First-principles data

Formula; Space group; Case; Method; Remark; Result; experimental value
PtPdFe₂Mn₂; P2/m, #10; -; MACE-MPA-0 (machine-learned potential); not the ground state; formation energy 0.03 eV per atom; -
TaAs₂ (tantalum diarsenide); P6₄22, #181; -; r2SCAN; -; "density of states within about 0.2 eV of the Fermi level 0.516 states/eV per atom; shear modulus (Hill average) 49.38 GPa; Young's modulus (Hill average) 134.0 GPa; elastic constant C11 273.5 GPa; elastic constant C12 72.92 GPa; elastic constant C13 132.9 GPa"; -
Mn₂BeO₈; P-3m1, #164; -; optB86b-vdW+U; doubtful; hole mass (harmonic mean over directions) 1.968 m_e; -
Ga₂Ir₂YMg; P-3m1, #164; biaxially strained by -2% in the (0001) plane; r2SCAN; without LO-TO splitting; highest zone-center phonon 328 cm⁻¹; -
NbSSe; P3m1; -; rVV10; -; lowest optical phonon at the zone centre (negative if imaginary) 10.89 cm⁻¹; -
ZnCu; P-6m2; -; SCAN; -; volume 12.2 Å³ per atom; ZnCu (Pm-3m): volume 12.77 Å³/atom (diffraction)
CuRhYSi₂; I-4m2, #119; -; LDA; -; density of states within about 0.2 eV of the Fermi level 0.578 states/eV per atom; -
Si2CGe; P63mc; -2.25% biaxial strain in the (0001) plane; r2SCAN+D3(BJ); -; "density of states within about 0.2 eV of the Fermi level 0.195 states/eV per atom; energy relative to the unstrained cell 11.39 meV/atom; mean in-plane stress, positive in tension -5.705 GPa"; -
Cu2HgTiSSe3; Cm; +4.5% shear strain between [001] and [010]; HSE06; -; calculated smallest direct gap 1.253 eV; -
Ta2FeCoPt4; Cmmm; -; EAM (force field); -; volume 14.5 Å³ per atom; -
TlYSe₂; R-3m, #166; -; r2SCAN; -; static dielectric constant 21.7; -
Mg₂KRbSb₂; P4mm, #99; -; HSE06; -; calculated smallest direct gap 1.796 eV; -
GeSi3; P3m1; at 4 GPa; Tersoff (force field); -; volume 19.8 Å³ per atom; -
LiNa₃Cs₂As₂; Pm, #6; -; PET-OMat-S (machine-learned potential); -; formation energy -0.40 eV per atom; -
TiBaAs₂; P6₃/mmc, #194; (0001)-plane biaxial strain: +3.6%, cell clamped out of plane; HSE06; -; lowest optical phonon at the zone centre (negative if imaginary) 58.94 cm⁻¹; -
InYSc₆O₁₂; R-3, #148; -; LMBJ; -; calculated smallest direct gap 5.657 eV; -
MgBeSe₂; I-42d, #122; -; PBEsol; -; volume 21.0 Å³ per atom; -
Zn₃HgSeTe₃; Pmm2, #25; sheared by +3.38% between the [100] and [010] axes; HSE06; -; "mean distance to the nearest neighbour 2.607 Å; shortest distance from Te to its first shell of neighbours 2.653 Å; longest distance from Te to its first shell of neighbours 2.802 Å"; -
AuK₃C₄N₄; R3c, #161; -; PET-OMat-S (machine-learned potential); -; "shear modulus (Hill average) 2.54 GPa; Young's modulus (Hill average) 7.29 GPa; elastic constant C11 25.31 GPa; elastic constant C12 23.25 GPa; elastic constant C13 12.93 GPa; elastic constant C33 25.09 GPa"; -
Cs2AgAlCl6; Fm-3m; -; rev-vdW-DF2; -; volume 26.8 Å³ per atom; -
Cd3NCl2I; Pm; -; r2SCAN+rVV10; -; volume 26.2 Å³ per atom; -
TaPt8; I4/mmm; +0.8% uniaxial strain along [100]; PBEsol; -; volume 15.2 Å³ per atom; -
In₃NaP₂Te₂; P-4m2, #115; -; LDA; -; calculated band gap 0.27 eV; -
Co₈Mo; I4/mmm, #139; -; r2SCAN; -; volume 11.3 Å³ per atom; -